DFT results

GGA-PBEsol run on β-FeB [Pnma] finished: magnetization M = 0.6 Bohr magnetons per atom; vs experimental value: saturation moment per atom = 0.56 μB (FeB type, bulk magnetic measurements)
GGA-PBE run on orthorhombic ordered PbTi0.5Hf0.5O3 [#25] (remark: doubtful) finished: orientationally averaged effective hole mass (harmonic average) = 0.492 m_0
SevenNet-0 (machine-learned potential) run on tetragonal YScN2 (yttrium scandium nitride) [#123] finished: elastic modulus C44 = 102.0 GPa
PBE+D3(BJ) run on monoclinic Na4SiCO6 [#5], pressurized to 8 GPa finished: calculated energy band gap = 3.3 eV
B3PW91 run on Hg2Cd2S3Se [P3m1], -0.5% biaxial strain in the (11-20) plane finished: calculated energy band gap = 0.8 eV
GGA-PBE run on tetragonal NaFe2As2 (sodium iron arsenide) [#139] finished: formation energy = -0.2 eV atom⁻¹
GGA-PBE run on monoclinic Ta2VMoP4 (tantalum vanadium molybdenum phosphide) [#6], uniaxial [010] strain of +1% finished: unit-cell parameter a = 5.797 Å, unit cell dimension b = 3.345 Å, cell parameter along the c axis = 6.317 Å, density ρ = 8.575 g/cm3, average distance from each atom to its closest neighbor = 2.450 Å, smallest first-neighbour distance of phosphorus = 2.412 Å
PBE+U run on rhombohedral VCr3O6 (vanadium chromium oxide) [#146] finished: unit-cell parameter a = 5.082 Å, cell parameter along the c axis = 13.92 Å
HSE06@PBE run on tetragonal K2CdF2Br2 [#123], using the K2CdF2I2 cell parameters finished: calculated lowest direct band-gap energy E_dir = 4.758 eV
GGA-PBEsol run on MoSeTe, 2D slab, biaxially strained in plane by +1.5% finished: calculated energy band gap = 0.0 eV
GGA-PBEsol run on Ta2NbSi6 [C222] finished: first-shell Nb bond distance (max.) = 2.811 Å
HSE06@PBE run on kieserite-type MgH2SeO5, ε = +3% along [010], all other strain components zero finished: calculated lowest direct band-gap energy E_dir = 5.342 eV
LDA run on paraelectric LiNbO3 [#167], biaxially strained by +3% in the (0001) plane finished: total energy per atom referenced to zero strain = 15.21 meV per atom, average in-plane normal stress (+ tensile, − compressive) = 7.841 GPa
MS2 run on cubic intermetallic TiV2 [#227], ε = +1.5% along [111], all other strain components zero finished: density of states N(E) averaged over approximately E_F ± 0.2 eV = 2.755 states/eV per atom
r²SCAN run on PdRuSi2 [Pmc21] (remark: doubtful) finished: density of states N(E) averaged over approximately E_F ± 0.2 eV = 0.127 states/eV per atom
PET-OMAD-S (machine-learned potential) run on tetragonal Cu2TlInSe4 (copper thallium indium selenide) [#82], uniaxial [001] strain of -1.2% finished: total energy per atom referenced to zero strain = 0.338 meV per atom, σ (uniaxial, tension positive) = -0.349 GPa
GW (G0W0@PBE) run on calcite-type GaBO3 finished: calculated energy band gap = 6.1 eV
LDA run on rhombohedral MnZnTe2 (manganese zinc telluride) [#160] (remark: not the ground state) finished: magnetization M = 1.2 Bohr magnetons per atom
PBE+D3(BJ) run on monoclinic ordered WSe1.75S0.25 [#8], -3% biaxial strain parallel to (001), zero out-of-plane strain finished: orientationally averaged effective hole mass (harmonic average) = 0.748 m_0, total energy per atom referenced to zero strain = 19.42 meV per atom, average in-plane normal stress (+ tensile, − compressive) = -5.736 GPa
HSE06@PBE run on cubic Cs2TlBiF6 (cesium thallium bismuth fluoride) [#225] finished: calculated lowest direct band-gap energy E_dir = 4.114 eV
MACE-MPA-0 (machine-learned potential) run on trigonal KAuO2 (potassium gold oxide) [#164] (remark: without LO-TO splitting) finished: highest Γ-point phonon frequency = 327 1/cm
GGA-PBE run on orthorhombic SiC [#51], pressurized to 8 GPa (remark: doubtful: the cell's symmetry or starting geometry may have kept it from a lower structure) finished: atomic volume = 10 Å3/atom; vs experimental value: SiC (R3m) at ambient pressure: volume = 10.35 Å³/atom (diffraction)
PBE+D3(BJ) run on TlGaSeTe [P-6m2] finished: density ρ = 6.575 g/cm3, average distance from each atom to its closest neighbor = 2.650 Å, unit-cell parameter a = 4.113 Å, cell parameter along the c axis = 16.58 Å, mean bond length between the Tl site and its 4 nearest neighbours = 2.762 Å
PBE+D3(BJ) run on trigonal TiS2 (titanium sulfide) [#164], biaxially strained by +1% in the (0001) plane (remark: without LO-TO splitting) finished: highest Γ-point phonon frequency = 374 1/cm
MACE-MPA-0 (machine-learned potential) run on monoclinic Ge2Sb2Te5 [#8], ε = +3% along [001], all other strain components zero finished: total energy per atom referenced to zero strain = 3.919 meV per atom, σ (uniaxial, tension positive) = 1.251 GPa
r²SCAN run on trigonal SnGe6C [#156] finished: atomic volume = 21 Å3/atom
LDA run on AgCrP2Se6, 2D slab, uniaxially strained in-plane by +3.6%, normal to a shortest lattice vector finished: conduction band minimum below the vacuum level = 4.7 eV
GGA-PBE run on rhombohedral CdMnO2 (cadmium manganese oxide) [#166] (remark: not the ground state) finished: formation energy = -1.1 eV atom⁻¹
LDA+U run on tetragonal ordered PbZr0.5Ti0.5O3 [#99] (remark: doubtful: it includes the strain energy of another functional's geometry) finished: energy relative to the Amm2 phase = -10.84 meV per atom
LDA run on orthorhombic ordered In0.6Ga0.4P0.6As0.4 [#44], biaxially strained by -1.5% in the (010) plane finished: calculated energy band gap = 0.4 eV
PET-OMat-S (machine-learned potential) run on cubic La2MnFeO6 (lanthanum manganese iron oxide) [#225] (remark: without LO-TO splitting) finished: highest Γ-point phonon frequency = 619 1/cm
PET-OMat-S (machine-learned potential) run on rhombohedral BaSnPCl [#160] finished: Hill-averaged shear modulus G_H = 7.59 GPa, VRH Young's modulus = 18.73 GPa, elastic modulus C11 = 44.68 GPa, elastic modulus C12 = 18.48 GPa, elastic modulus C13 = 2.18 GPa, elastic modulus C33 = 8.58 GPa